Calculated properties

PdAg₂ (001) (Immm, no. 71), film thickness 8.6 Å; revPBE; workfunction: 4.14 eV
HfTiO4 (Pmc21); DFT-PBEsol; one-third of the trace of the high-frequency dielectric tensor: 3.686; n_∞ (orientational average): 1.920; vs experimental value: HfTiO4 (orthorhombic, Pbcn): refractive index = 2.08 (film, at 550 nm, as deposited, XPS Hf:Ti 0.48:0.52)
Sn₃STe₂ (101̄0) (P3̄m1, no. 164), film thickness 15.0 Å; HSE03 (remark: doubtful: the step to a band edge, which was taken from another method's bands, may not hold here); electron affinity χ: 4.16 eV
Fe₃CoNi₂ (110) (Pmmm, no. 47), film thickness 4.1 Å; DFT-PBE; electronic DOS in a window of about ±0.2 eV centered on the Fermi energy: 0.948 states/eV per atom; spin polarization P close to the Fermi level: -67.33 %; largest single-site spin moment (m_max): 2.879 Bohr magnetons
Ba₂Mn₂Bi₂O (P6₃/mmc, no. 194); DFT-PBEsol (remark: not the ground state); a-axis lattice constant: 4.734 Å; c: 19.86 Å; vs experimental value: a = 4.803, c = 20.097 Å (diffraction)
MoSi₂C₃ (P3m1, no. 156); SevenNet-0 (machine-learned potential); E_form: -0.02 eV per atom
WMoO2S2 (P-6m2), N substituting for S, 1 in 8; DFT-r2SCAN; electronic DOS in a window of about ±0.4 eV centered on the Fermi energy: 0.188 states/eV per atom
Bi2Nb2TeSe7 (Pm); SCAN; calculated energy band gap: 0.00 eV